We ran DFT-PBE on Heusler AlTaNi2 and found that its lattice constant a is 5.987 Å. When it is measured, a = 5.949 Å (Cu2MnAl type). When beta-GeS2 (space group P21/c) is calculated with DFT-r2SCAN, the lattice constant a is 6.790 Å, the lattice constant b is 16.314 Å, the lattice constant c is 12.083 Å and the cell angle β is 91.14 degrees. When GeS2 (P21/c) is measured, a = 6.695, b = 16.037, c = 11.423 Å (monoclinic layered, single crystal, 300 K, single-crystal X-ray diffraction, on the paper's own axes). When spinel ZnGa2O4 (space group Fd-3m) is calculated with HSE06+D3, the static permittivity is 10. As measured, it has a static permittivity of 9.8 (spinel, ceramic). When θ-Al13Fe4 (space group C2/m, monoclinic) is calculated with BLYP, the volume is 15 Å³/atom. When vaesite (NiS2) is calculated with vdW-DF2 (remark: in its own antiferromagnetic order), the net moment is 0.0 μB/atom. When rhombohedral Sb (space group R-3m, rhombohedral) is calculated with DFT-PBEsol, the bulk modulus is 45 GPa. In the lab, it shows a bulk modulus of 39.7 GPa (298 K, high-pressure X-ray diffraction). We ran DFT-PBE on the sodium oxide Na2O2 (space group P-62m, hexagonal) and found that its lattice constant a is 6.277 Å and its lattice constant c is 4.508 Å. Experimentally, it has a = 6.22, c = 4.47 Å (diffraction). We ran revPBE+D3 on Ni2NbAl intermetallic (space group Fm-3m, cubic) and found that its net moment is 0.0 μB/atom. We ran HSE06+D3 on hexagonal CrSi2 and found that its volume is 11 Å³/atom. Experimentally, it has a volume of 12.02 Å³/atom (diffraction). We ran revTPSS on dolomite (CaMgC2O6) and found that its isotropic shear modulus is 44.8 GPa, its isotropic Young's modulus is 115 GPa, its isotropic Poisson's ratio is 0.289, its elastic constant C11 is 198 GPa, its elastic constant C12 is 66.6 GPa and its elastic constant C13 is 57.0 GPa. Experiment gives it a shear modulus of 45 GPa (dolomite, isotropic polycrystalline average), a Young's modulus of 116.6 GPa (dolomite), a Poisson's ratio of 0.3 (dolomite), a C11 of 205 GPa (ultrasonic), a C12 of 71 GPa (dolomite, 298 K) and a C13 of 57.4 GPa (dolomite, 298 K). When Pd (space group Fm-3m) is calculated with BLYP, the volume is 16 Å³/atom. In the lab, it shows a volume of 14.75 Å³/atom (diffraction). We ran r²SCANh on PdI2O6 (space group Pbca, orthorhombic) (at the r2SCAN+rVV10 geometry) and found that its calculated least direct gap is 2.53 eV. We ran DFT-r2SCAN on the magnesium oxide MgO and found that its energy of formation is -3.0 eV/atom. In the lab, MgO (Fm-3m) shows a formation enthalpy of -601.6 kJ/mol. We ran BLYP on Mn3Al2Si3O12 (space group Ia-3d) and found that its volume is 10 Å³/atom. As measured, it has a volume of 9.78 Å³/atom (156 K, diffraction). When RbScSe2O6 (space group P63mc, hexagonal) is calculated with DFT-HSE06, the energy of formation is -1.8 eV/atom. When LiBaF3 (space group Pm-3m) is calculated with PBE0, the calculated band gap is 9.5 eV. When LiBaF3 (Pm-3m) is measured, the band gap is 9.8 eV.